Ti2Pd2Au(010) surface (Cmcm) / DFT-PBEsol / work function: 4.51 eV
Zn3Se2S (Cc) / MPB, on r2SCAN with the gap of HSE06 / minimum waveguide pitch (two guides, λ = 532 nm): 590 nm
hexagonal Laves phase MgIr2 / DFT-PBEsol / B0: 217 GPa
Ra4Ag2O7 (P21/c) / Boltzmann equation in r2SCAN+U / κC/(κP + κC) at T = 300 K (r2SCAN+U phonon BTE): 13.12 % / lattice thermal conductivity anisotropy κ_max/κ_min at 300 K (r2SCAN+U, BTE): 1.13 / r2SCAN+U BTE phonon thermal conductivity κph in the direction of poorest heat conduction at 300 K: 1.81 W/(m·K) / mean relative phonon linewidth at 300 K (r2SCAN+U): 5.3 % / isotropically averaged lattice contribution to the thermal conductivity at 300 K (DFT+U, r2SCAN functional): 1.89 W/(m·K)
Ho3ScO6 (R-3) / hybrid DFT (HSE06) / formation energy from the elements: -3.75 eV atom⁻¹
LiAu2Ga2 (P-3m1) / r2SCAN+rVV10 / ωp,a: 5.83 eV / plasma energy along the b direction: 5.83 eV / plasma frequency for light polarized along c: 6.85 eV / largest plasma energy ħω_p along any direction: 6.85 eV
Al2SiTe (I-42d) / AMSET without the carriers' screening of phonons (r2SCAN's bands fitted to HSE06's, with spin-orbit coupling) / POP share of the total electron scattering rate at 600 K (pure crystal): 88 % / n-type power factor anisotropy at 600 K (AMSET, best-axis peak over worst-axis value at the same doping): 2.0 / n-type PF_max at 600 K (AMSET, best axis): 34.5 μW/(cm K²) / n-type electrical conductivity from AMSET at a carrier density of 10¹⁹ cm⁻³ and T = 600 K: 88 S/cm / electron mobility at n = 10¹⁹ cm⁻³ and 600 K (AMSET): 55 cm²/Vs
α-ZnP2 (P43212) / hybrid DFT (HSE06) / calculated smallest direct band-gap energy Eg,dir: 2.26 eV; vs expt.: smallest direct gap = 2.46 eV (optical spectra)
Ga2SiTe (I-42d) / Boltzmann equation in r2SCAN+rVV10 / proportion of κL due to wave-like phonon tunnelling at 300 K (Boltzmann equation, r2SCAN): 1.00 % / κph anisotropy ratio (max/min, 300 K, r2SCAN-BTE): 1.15 / minimum principal component of κph(300 K) from the BTE at the r²SCAN level: 11.13 W/(m·K) / mean ratio of phonon line width to phonon frequency at 300 K (DFT-BTE, r2SCAN): 0.60 % / BTE-calculated mean phonon thermal conductivity κph at 300 K using the r²SCAN functional: 12.21 W/(m·K)
Cu4TiTe4 (P-43m) / r2SCAN+rVV10 / mass density: 6.40 g/cm3 / energy above the lowest-energy combination of other phases: 30 meV atom⁻¹ / energy of cohesion: 3.81 eV atom⁻¹
Y2CTe(10-14) surface (R-3m) / DFT (r2SCAN) / E_surf: 0.60 J/m2
Y6C2N (C2/m) / DFT (r2SCAN) / elastic shear modulus: 31 GPa / Young's modulus: 82 GPa
ordered GaSb0.75P0.25 (P-43m) / r2SCAN+rVV10 / κph,a (300 K, r2SCAN BTE): 22.63 W/(m·K) / lattice thermal conductivity along the b axis at 300 K (BTE, r2SCAN): 22.63 W/(m·K) / κL along c at 300 K (r2SCAN-BTE): 22.63 W/(m·K) / phonon MFP at 50% of cumulative κL at 300 K from the Boltzmann transport equation with r2SCAN: 322.1 nm / mean κ_lat at 300 K with no phonon–isotope scattering (r2SCAN phonon BTE): 23.08 W/(m·K) / four-phonon scattering fraction for heat-carrying modes at 300 K from the Boltzmann transport equation with r2SCAN: 12.3 %
Li2Ca3N6 (P6_3/mcm) / DFT (r2SCAN) / formation energy from the elements: -0.56 eV atom⁻¹
PbZn2SnN4 (Pmn2_1) / hybrid DFT (HSE06) / calculated band gap: 0.60 eV
Ca2Sc2Sn2O (I4/mmm) / DFT (r2SCAN) / mass density: 4.35 g/cm3 / energy above the lowest-energy combination of other phases: -46 meV atom⁻¹ / energy of cohesion: 4.64 eV atom⁻¹ / Fermi-level density of states: 0.10 per eV per atom
antiperovskite K3AuO / DFT (r2SCAN) / B0: 22 GPa
Cs3Nd(PO4)2(100) surface (P2_1/m) / DFT (r2SCAN) (remark: 4f levels left out) / E_vac − E_VBM: 3.81 eV
ordered ZnSe0.2S0.8 (I-4) / DFT (r2SCAN) / elastic shear modulus: 35 GPa / Young's modulus: 90 GPa
Bi2SeS2 (Pnma), temperature: 600, bands: hse06, carriers: electrons, doping: 19 / r2SCAN's bands fitted to HSE06's (with spin-orbit coupling) / SOC-included HSE06 gap of the input bands: 1.16 eV
SmIrSb(210) surface (Pnma) / r2SCAN+rVV10 / work function: 3.70 eV
Cu2Ga2Te3S (Fmm2) / r2SCAN+rVV10 / net spin moment: 0.00 μB/atom
Li4Ca2MgSi2N6 (C2/m) / DFT (r2SCAN) / mass density: 2.83 g/cm3 / energy above the lowest-energy combination of other phases: -12 meV atom⁻¹ / energy of cohesion: 4.49 eV atom⁻¹
Sc2InS (R-3m), (10-14) surface / r2SCAN+rVV10 / work function: 3.46 eV